Calculated properties

[DFT-HSE06] TlYTe2 (R-3m): computed smallest direct band-gap energy E_g,dir = 1.91 eV
[DFT-HSE06] AcAgTe2 (P-421m): computed smallest direct band-gap energy E_g,dir = 1.82 eV
[DFT-HSE06] BaBeAlI7 (P1): computed smallest direct band-gap energy E_g,dir = 4.07 eV, computed E_g^SOC = 3.88 eV
[DFT-HSE06] LuCuSeS (P3m1): computed smallest direct band-gap energy E_g,dir = 2.77 eV
[DFT-HSE06] Tl3AsO4 (Imm2): computed smallest direct band-gap energy E_g,dir = 3.42 eV, computed E_g^SOC = 3.10 eV
[DFT-HSE06] CuGaAlSbTe2 (Imm2): computed smallest direct band-gap energy E_g,dir = 0.96 eV
[DFT-HSE06] ZnGa2GeN4 (P-42m): computed smallest direct band-gap energy E_g,dir = 2.68 eV, ρ = 6.11 g/cm3, formation energy with respect to competing phases = 34 meV/atom [measured: ZnGa2GeN4 (alloy, P63mc): band gap = 3.02 eV]
[DFT-HSE06] 3R-MoSeS (R3m): computed smallest direct band-gap energy E_g,dir = 2.02 eV